{"compound": "trigonal Zr2PtS2Se4", "space_group": "P3m1", "method": "rev-vdW-DF2", "density [g/cm³]": 6.131, "mean distance to the nearest neighbour [Å]": 2.587, "lattice constant a [Å]": 3.703, "lattice constant c [Å]": 17.27, "mean distance from the Zr site to its 6 nearest neighbours [Å]": 2.659}
{"compound": "MoSi2-type AlAu2", "method": "PBEsol", "density [g/cm³]": 14.47, "mean distance to the nearest neighbour [Å]": 2.720, "lattice constant a [Å]": 3.321, "lattice constant c [Å]": 8.758, "mean distance from the Al site to its 10 nearest neighbours [Å]": 2.777}
{"compound": "L12 Pt3Mn", "method": "PBEsol", "density [g/cm³]": 18.31, "mean distance to the nearest neighbour [Å]": 2.738, "lattice constant a [Å]": 3.872, "mean distance from the Pt site to its 12 nearest neighbours [Å]": 2.738, "experiment": "a = 3.897 Å (diffraction)"}
{"compound": "Heusler FeCo2In", "system": "biaxially strained by +1.5% in the (001) plane", "method": "PBEsol", "density [g/cm³]": 9.316, "mean distance to the nearest neighbour [Å]": 2.557, "shortest distance from In to its first shell of neighbours [Å]": 2.557, "longest distance from In to its first shell of neighbours [Å]": 2.557, "strain normal to the (001) plane [%]": -1.905}
{"compound": "tetragonal RuCu2Co2", "space_group": "I4/mmm", "method": "PBEsol", "density [g/cm³]": 10.00, "mean distance to the nearest neighbour [Å]": 2.453, "lattice constant a [Å]": 2.517, "lattice constant c [Å]": 18.14, "mean distance from the Cu site to its 12 nearest neighbours [Å]": 2.566}
{"compound": "trigonal ZnSnN2", "space_group": "P3m1", "method": "PBEsol", "density [g/cm³]": 6.510, "mean distance to the nearest neighbour [Å]": 2.039, "lattice constant a [Å]": 3.381, "lattice constant c [Å]": 5.463, "mean distance from the Sn site to its first shell of neighbours [Å]": 2.022}
{"compound": "Nb2Se5", "space_group": "P2/m", "method": "PBEsol", "density [g/cm³]": 5.019, "mean distance to the nearest neighbour [Å]": 2.493, "lattice constant a [Å]": 5.099, "lattice constant b [Å]": 4.970, "lattice constant c [Å]": 7.995, "β of the conventional cell [°]": 108.5}
{"compound": "orthorhombic Ge", "space_group": "Cmcm", "method": "PBEsol", "density [g/cm³]": 4.899, "mean distance to the nearest neighbour [Å]": 2.443, "lattice constant a [Å]": 4.012, "lattice constant b [Å]": 11.15, "lattice constant c [Å]": 13.20, "mean distance from the Ge site to its 4 nearest neighbours [Å]": 2.462, "experiment": "Ge (diamond, Fd-3m): density 5.36 g/cm³ (293 K)"}
{"compound": "hexagonal GaN", "space_group": "P63/mmc", "system": "initial structure: NiAs type", "method": "PBE", "density [g/cm³]": 6.953, "mean distance to the nearest neighbour [Å]": 2.155, "lattice constant a [Å]": 3.009, "lattice constant c [Å]": 5.101, "shortest distance from Ga to another atom [Å]": 2.155, "experiment": "GaN (wurtzite, P63mc): density 6.1 g/cm³ (300 K)"}
{"compound": "orthorhombic Ga3PAs2", "space_group": "Imm2", "method": "PBEsol", "density [g/cm³]": 4.958, "mean distance to the nearest neighbour [Å]": 2.388, "lattice constant a [Å]": 3.952, "lattice constant b [Å]": 11.85, "lattice constant c [Å]": 5.579, "mean distance from the Ga site to its 4 nearest neighbours [Å]": 2.419}
{"compound": "monoclinic HfNb3Si4", "space_group": "Pm", "method": "PBEsol", "density [g/cm³]": 7.628, "mean distance to the nearest neighbour [Å]": 2.509, "lattice constant a [Å]": 5.062, "lattice constant b [Å]": 3.732, "lattice constant c [Å]": 6.562, "β of the conventional cell [°]": 90.53}
{"compound": "FeMnCoNi", "space_group": "Pmmm", "method": "PBE", "density [g/cm³]": 7.985, "mean distance to the nearest neighbour [Å]": 2.478, "lattice constant a [Å]": 2.920, "lattice constant b [Å]": 4.003, "lattice constant c [Å]": 4.063, "mean distance from the Co site to its 12 nearest neighbours [Å]": 2.610}
{"compound": "orthorhombic KScNb2O6", "space_group": "Amm2", "method": "PBEsol", "density [g/cm³]": 4.741, "mean distance to the nearest neighbour [Å]": 2.068, "lattice constant a [Å]": 7.930, "lattice constant b [Å]": 5.512, "lattice constant c [Å]": 5.864, "mean distance from the Nb site to its 6 nearest neighbours [Å]": 2.009}
{"compound": "monoclinic Sc2Ti2S7", "space_group": "C2/m", "method": "PBEsol", "density [g/cm³]": 2.675, "mean distance to the nearest neighbour [Å]": 2.334, "lattice constant a [Å]": 7.412, "lattice constant b [Å]": 10.96, "lattice constant c [Å]": 6.305, "β of the conventional cell [°]": 96.33}
{"compound": "tetragonal SnCd2S3", "space_group": "I4/mmm", "method": "PBE", "density [g/cm³]": 5.523, "mean distance to the nearest neighbour [Å]": 2.726, "lattice constant a [Å]": 3.983, "lattice constant c [Å]": 16.66, "mean distance from the S site to its 6 nearest neighbours [Å]": 2.804}
{"compound": "CsCl-type MgLa", "system": "biaxially strained by -3% in the (001) plane", "method": "PBE", "density [g/cm³]": 4.464, "mean distance to the nearest neighbour [Å]": 3.407, "shortest distance from Mg to its first shell of neighbours [Å]": 3.407, "longest distance from Mg to its first shell of neighbours [Å]": 3.407, "strain normal to the (001) plane [%]": 3.807}
{"compound": "Cd5Ga3", "space_group": "R-3m", "method": "PBEsol", "density [g/cm³]": 8.071, "mean distance to the nearest neighbour [Å]": 2.943, "lattice constant a [Å]": 6.288, "mean distance from the Cd site to its 12 nearest neighbours [Å]": 3.044}
{"compound": "HfSi2N4", "space_group": "Pm", "method": "PBEsol", "density [g/cm³]": 5.721, "mean distance to the nearest neighbour [Å]": 1.788, "lattice constant a [Å]": 7.748, "lattice constant b [Å]": 3.060, "lattice constant c [Å]": 7.807, "β of the conventional cell [°]": 114.3}
{"compound": "tetragonal Sr2ZrTiO6", "space_group": "P4mm", "method": "PBEsol", "density [g/cm³]": 5.231, "mean distance to the nearest neighbour [Å]": 2.100, "lattice constant a [Å]": 4.000}
{"compound": "rhombohedral TiRuFe2O6", "space_group": "R3", "method": "PBE", "density [g/cm³]": 5.663, "mean distance to the nearest neighbour [Å]": 1.937, "lattice constant a [Å]": 5.042, "lattice constant c [Å]": 14.25, "mean distance from the Ti site to its 6 nearest neighbours [Å]": 2.003}
{"compound": "cubic MoC", "space_group": "Fm-3m", "method": "PBEsol", "density [g/cm³]": 8.811, "mean distance to the nearest neighbour [Å]": 2.167, "lattice constant a [Å]": 4.334, "mean distance from the Mo site to its 6 nearest neighbours [Å]": 2.167, "experiment": "density 9.15 g/cm³ (fcc), a = 4.28 Å (α, cubic)"}
{"compound": "rock salt ScN", "space_group": "Fm-3m", "system": "-1.6% [110] uniaxial strain", "method": "PBEsol", "density [g/cm³]": 4.446, "mean distance to the nearest neighbour [Å]": 2.218, "shortest distance from N to its first shell of neighbours [Å]": 2.218, "longest distance from N to its first shell of neighbours [Å]": 2.239, "mean transverse strain [%]": 0.306, "experiment": "unstrained ScN (Fm-3m): density 4.2 g/cm³"}
{"compound": "cubic NaMnH3", "space_group": "Pm-3m", "method": "PBEsol", "remark": "not the ground state", "density [g/cm³]": 2.668, "mean distance to the nearest neighbour [Å]": 2.000, "lattice constant a [Å]": 3.693, "mean distance from the Na site to its 12 nearest neighbours [Å]": 2.612}
{"compound": "WN", "space_group": "P63/mmc", "method": "PBEsol", "density [g/cm³]": 16.47, "mean distance to the nearest neighbour [Å]": 2.159, "lattice constant a [Å]": 2.832, "lattice constant c [Å]": 11.49, "shortest distance from W to another atom [Å]": 2.141, "experiment": "WN (hexagonal, P-6m2): density 15940 kg/m³"}